Compound, Space group, System, Functional, Result, expt.
HfWRuC, P-6m2, -, GGA-PBEsol, C33 510.2 GPa; C44 94.10 GPa; Voigt-Reuss-Hill Poisson ratio ν_VRH 0.304; longitudinal acoustic velocity (polycrystalline average) 5.398 km/s; aggregate shear-wave velocity VS 2.863 km/s; θD from the mean sound velocity 399.5 K, -
ordered In0.5Al0.5N, I-42d, -, GGA-PBEsol, C33 219.3 GPa; C44 123.8 GPa; Voigt-Reuss-Hill Poisson ratio ν_VRH 0.288; empirical-model Hv 12.47 GPa; longitudinal acoustic velocity (polycrystalline average) 7.066 km/s; aggregate shear-wave velocity VS 3.859 km/s, -
stishovite (SiO2), P42/mnm, -, GGA-PBEsol, C33 720.5 GPa; C44 244.1 GPa; Voigt-Reuss-Hill Poisson ratio ν_VRH 0.208; longitudinal acoustic velocity (polycrystalline average) 11.67 km/s; aggregate shear-wave velocity VS 7.084 km/s; θD from the mean sound velocity 1174 K, "C33 = 775 GPa (stishovite, Brillouin scattering), C44 = 252 GPa (stishovite (rutile structure), 298 K), Poisson's ratio = 0.204 (ultrasonic sound velocities), longitudinal speed of sound = 11.92 km/s (stishovite, 300 K), transverse speed of sound = 7.16 km/s (stishovite, 300 K), Debye temperature = 1217 K (stishovite, 298 K, from elastic constants, from room-temperature elastic moduli)"
alpha-alane (AlH3), -, at 1.5 gigapascals, GGA-PBEsol, C33 133.3 GPa; C44 61.56 GPa; Voigt-Reuss-Hill Poisson ratio ν_VRH 0.091; longitudinal acoustic velocity (polycrystalline average) 8.375 km/s; aggregate shear-wave velocity VS 5.617 km/s; θD from the mean sound velocity 924.4 K, -